[HSE06@PBE] sinoite (disilicon dinitride oxide), (100) biaxial strain, ε = +2%: calculated VBM–CBM gap = 6.29 eV
[GLLB-SC] magnesite (magnesium carbonate), (0001) biaxial strain, ε = +2%: calculated VBM–CBM gap = 8.54 eV
[HSE06+D3(BJ)] rubidium bismuth arsenide (Rb6BiAs) [P4/mmm, #123], under 1.5 GPa pressure: calculated VBM–CBM gap = 0.86 eV
[LDA] Ba3Sn2Te7 [I4/mmm]: calculated VBM–CBM gap = 0.00 eV
[PBE] ordered Sc0.75In0.25N [R-3m, #166], +1.6% biaxial (0001) strain at constant perpendicular cell length: calculated VBM–CBM gap = 0.75 eV
[HSE06] calcium titanium tin oxide (Ca2TiSnO6) [P4/mmm, #123], at the lattice parameters of Pb2TiSnO6: calculated VBM–CBM gap = 3.20 eV
[HSE06] ordered Hf0.5Zr0.5O2 [Cmmm, #65], (001) biaxial strain, ε = +1%: calculated VBM–CBM gap = 5.13 eV
[RPBE] quicksilver [P6/mmm, #191]: calculated VBM–CBM gap = 0.00 eV; vs expt.: Hg (solid): band gap = 0 eV (a metal, no gap)
[HSE06@PBE] Zr3Ge3N8 [R3]: calculated VBM–CBM gap = 2.24 eV
[r2SCAN+SOC] rock-salt SnTe [Fm-3m] (remark: doubtful: so small a gap may close between the k-points): calculated VBM–CBM gap = 0.10 eV; vs expt.: band gap = 0.18 eV
[PBEsol] lithium bismuth vanadium oxide (LiBiV4O12) [P-1, #2], under 10 GPa pressure: calculated VBM–CBM gap = 1.20 eV
[LAK] AuK2SbCl6 [Fm-3m, #225]: calculated VBM–CBM gap = 0.57 eV
[revPBE] cadmium sodium oxide (CdNaO2) [P4/mmm, #123]: calculated VBM–CBM gap = 0.00 eV
[LDA] potassium rubidium bismuth chloride (K2RbBiCl6) [Fm-3m, #225], under 1.5 GPa pressure: calculated VBM–CBM gap = 3.35 eV
[PBEsol] Cr2CN [P-6m2, #187], (10-10) biaxial strain, ε = +2.4%: calculated VBM–CBM gap = 0.00 eV
[HSE06+D3(BJ)-ATM] tetragonal strontium titanium trioxide, +2% [001] uniaxial strain: calculated VBM–CBM gap = 3.49 eV; vs expt.: unstrained SrTiO3 (I4/mcm): band gap = 3.2 eV (single crystal, 4.2 K, spectroscopic ellipsometry)